Simulation summary

Task: estimate the HSE06+D3 result for tetragonal CuCd2AlTe4 (I-42m).
Answer: computed direct gap Eg^dir 2.03 eV, theoretical density 5.77 g/cm3 and ΔE vs. competing phases 14 meV per atom

Q: What does HSE06 give for SrCuScS3 (Cmcm)?
A: The computed direct gap Eg^dir is 2.16 eV, the computed E_gap with SO coupling is 1.92 eV, the theoretical density is 4.03 g/cm3 and the ΔE vs. competing phases is -38 meV per atom.
Experimentally, it has a band gap of 2.24 eV (powder, diffuse reflectance).